Compound & Symmetry & Case & Theory & Remark & Result & expt. \\
\hline
BaZn2Bi2 & P-3m1, trigonal & - & DFT-PBEsol & - & ρ 7.561 g cm⁻³; nearest-neighbor distance averaged over all atoms 2.927 Å; a 4.672 Å; lattice constant c 7.969 Å; ⟨d⟩ from the Ba site to its 6 NNs 3.490 Å & - \\
MgZnAl4Se8 & R3m, rhombohedral & - & r2SCAN50 & - & computed band gap 4.2 eV & - \\
Au2HfSe3 & C2/m, monoclinic & - & PET-OMat-S (machine-learned potential) & without LO-TO splitting & ω_max(Γ) 214 cm⁻¹ & - \\
Hf2PtSi2 & C2/m, monoclinic & using the Hf2NiSi2 cell parameters & hybrid DFT (HSE06) & - & D(E) averaged from about 0.2 eV below to about 0.2 eV above E_F 0.343 states/eV per atom & - \\
V8Cd & I4/mmm & - & PET-MAD-S 1.6 (machine-learned potential) & - & isotropic shear modulus μ (Hill approximation) 44.00 GPa; polycrystalline Young's modulus (Hill) 119.8 GPa; C11 199.3 GPa; C12 110.9 GPa; C13 117.2 GPa; C33 215.9 GPa & - \\
UAsTe & P4/nmm, tetragonal & (001)-plane biaxial strain: +3% & DFT (LDA) & - & net magnetic moment μ 0.7 μB/atom & unstrained UAsTe (I4/mmm): saturation moment per atom = 0.43 μB (magnetization) \\
Cs2Li4UO6 & P-3m1, trigonal & - & hybrid DFT (HSE06) & - & electron effective mass m* 5.21 m₀ & - \\
VRh & Pmma, orthorhombic & - & RPA@r2SCAN & - & E_f -0.4 eV per atom & - \\
CrCo4 & I4/m, tetragonal & - & MACE-MPA-0 (machine-learned potential) & - & volume 11 Å³ per atom & - \\
Pt4Ni3Sn & I4/mmm, tetragonal & FM spin arrangement & DFT-PBEsol & - & compression modulus 234 GPa & - \\
MnPd3Cu4 & Immm, orthorhombic & - & DFT (LDA) & - & D(E) averaged from about 0.2 eV below to about 0.2 eV above E_F 0.341 states/eV per atom; spin polarisation near the Fermi level -22.92 %; maximum site-projected spin moment 3.770 μB & - \\
Ti8Si2C3N & Cm & - & hybrid DFT (HSE06) & - & volume 12 Å³ per atom & - \\